{"formula": "YAsOSe₂", "sg": "P2₁/m", "xc": "DFT-r2SCAN", "volume per atom [A^3/atom]": 21.5}
{"formula": "Be₃CoV₂", "sg": "R-3m", "xc": "DFT-r2SCAN", "volume per atom [A^3/atom]": 10.1}
{"formula": "Ni₄K₃RbO₈", "sg": "Cmm2", "xc": "DFT-r2SCAN", "volume per atom [A^3/atom]": 14.2}
{"formula": "ZrHfCl₈", "sg": "P2", "xc": "r²SCAN+rVV10", "volume per atom [A^3/atom]": 27.0}
{"formula": "Sr2MgTeO6", "sg": "I4/m", "xc": "DFT-r2SCAN", "volume per atom [A^3/atom]": 12.4}
{"formula": "CoFeSe4", "sg": "P21/c", "xc": "DFT-r2SCAN", "volume per atom [A^3/atom]": 16.5}
{"formula": "ZrOCN₂", "sg": "Imm2", "xc": "rev-vdW-DF2", "volume per atom [A^3/atom]": 15.8}
{"formula": "K₂As₃", "sg": "Fmmm", "xc": "r²SCAN+rVV10", "volume per atom [A^3/atom]": 30.8}
{"formula": "Ir₃U₅C", "sg": "P6₃/mcm", "xc": "DFT-r2SCAN", "volume per atom [A^3/atom]": 20.3}
{"formula": "EuZrNbB6", "sg": "P6mm", "xc": "DFT-r2SCAN", "volume per atom [A^3/atom]": 10.6}
{"formula": "Na2Mg6O7", "sg": "R-3m", "xc": "DFT-r2SCAN", "volume per atom [A^3/atom]": 11.2}
{"formula": "NiB", "sg": "I4/mmm", "xc": "DFT-r2SCAN", "volume per atom [A^3/atom]": 10.8, "experiment": "NiB (Cmcm): volume 8.02 Å³/atom (diffraction)"}
{"formula": "FeK₂IO₆", "sg": "P-31c", "xc": "r²SCAN+U", "volume per atom [A^3/atom]": 14.6}
{"formula": "Sr3Mo4O13", "sg": "I4/mmm", "xc": "DFT-r2SCAN", "volume per atom [A^3/atom]": 12.7}
{"formula": "SnMnAs₂", "sg": "Pna2₁", "xc": "DFT-PBEsol", "volume per atom [A^3/atom]": 25.1}
{"formula": "Li3NiCoMnO6", "sg": "C2", "xc": "r²SCAN+U", "volume per atom [A^3/atom]": 8.4}
{"formula": "LiCuS", "sg": "P1", "xc": "DFT-HSE06", "volume per atom [A^3/atom]": 15.4}
{"formula": "Re₂W₃B₂", "sg": "C2/c", "case": "spin-restricted", "xc": "DFT-r2SCAN", "volume per atom [A^3/atom]": 12.6}
{"formula": "MoMn2FeB", "sg": "Cmcm", "xc": "DFT-r2SCAN", "volume per atom [A^3/atom]": 12.1}
{"formula": "BaMg2Sb2", "sg": "P-3m1", "xc": "r²SCAN+rVV10", "volume per atom [A^3/atom]": 32.1, "experiment": "volume 31.92 Å³/atom (diffraction)"}
{"formula": "V₄NaO₁₀", "sg": "P2₁/c", "xc": "r²SCAN+U", "volume per atom [A^3/atom]": 12.7}
{"formula": "rhombohedral BiAlO3", "sg": "R3c", "xc": "optB86b-vdW", "volume per atom [A^3/atom]": 11.1}
{"formula": "Pa₄CoY₂O₁₄", "sg": "C2/m", "xc": "r²SCAN+U", "volume per atom [A^3/atom]": 12.6}
{"formula": "Co₂O₂(SO₄)·3H₂O", "sg": "Cc", "case": "spin-restricted", "xc": "r²SCAN+rVV10", "volume per atom [A^3/atom]": 8.2}
{"formula": "CoNaKN", "sg": "Pmmm", "xc": "DFT-r2SCAN", "volume per atom [A^3/atom]": 24.1}
{"formula": "Rh₂CsP₂", "sg": "I4/mmm", "xc": "DFT-PBE", "volume per atom [A^3/atom]": 22.7}
{"formula": "Fe₂O₃", "sg": "C2/m", "xc": "r²SCAN+U", "volume per atom [A^3/atom]": 11.0, "experiment": "Fe2O3 (R-3c): volume 10.09 Å³/atom (diffraction)"}
{"formula": "Ba3AsAt3", "sg": "I4132", "xc": "DFT-r2SCAN", "volume per atom [A^3/atom]": 48.8}
{"formula": "RbScW2O8", "sg": "P-3m1", "xc": "DFT-r2SCAN", "volume per atom [A^3/atom]": 18.5}
{"formula": "orthorhombic AlGdO₃", "xc": "DFT-PBE", "volume per atom [A^3/atom]": 10.7, "experiment": "volume 10.38 Å³/atom (295 K, diffraction)"}
{"formula": "YAcS3", "sg": "Pnma", "xc": "r²SCAN+rVV10", "volume per atom [A^3/atom]": 24.8}
{"formula": "LaLiSiO₄", "sg": "Cc", "xc": "DFT-r2SCAN", "volume per atom [A^3/atom]": 12.4}